Simulation summary

When cubic RhAsSe in P2_13 (pressure: 20 GPa) is calculated with GGA-PBEsol, the volume is 15.6 Å³ per atom.

When monoclinic WO3 in P21/c (at 5 GPa) is calculated with r²SCAN, the volume is 12.1 Å³ per atom. In the lab, WO3 (P21/c) at ambient pressure shows a volume of 13.24 Å³/atom (diffraction).

When tetragonal NbPt2Zn3 in P4/mmm is calculated with AM05, the volume is 14.5 Å³ per atom.

When orthorhombic tantalum dioxyfluoride (TaO2F) in Imma is calculated with HSE, the volume is 15.1 Å³ per atom.

We ran r2SCAN+D3(BJ) on rhombohedral gallium(II) sulfide (GaS) in R3m (+3% (0001) biaxial strain) and found that its volume is 22.3 Å³ per atom. Experimentally, unstrained GaS (P63/mmc) has a volume of 21.57 Å³/atom (diffraction).

We ran r²SCAN on rhombohedral Ag2InBiCl6 in R3 and found that its volume is 28.3 Å³ per atom.

When tetragonal BeCu2Br4 in I-42m is calculated with BEEF-vdW, the volume is 25.5 Å³ per atom.

When InPb in P4/mmm is calculated with AM05, the volume is 28.4 Å³ per atom.

We ran r²SCAN on tetragonal MgIr2Ga in P4/mmm (+1.5% (100) biaxial strain) and found that its volume is 14.3 Å³ per atom.

We ran LDA on rhombohedral Na2CaPbCl6 in R3 and found that its volume is 25.4 Å³ per atom.

We ran r²SCAN on tetragonal LaTeO in I4/mmm and found that its volume is 25.5 Å³ per atom.

When GeSi7 in P-4m2 (+3% biaxial strain in the (001) plane) is calculated with GGA-PBEsol, the volume is 21.0 Å³ per atom.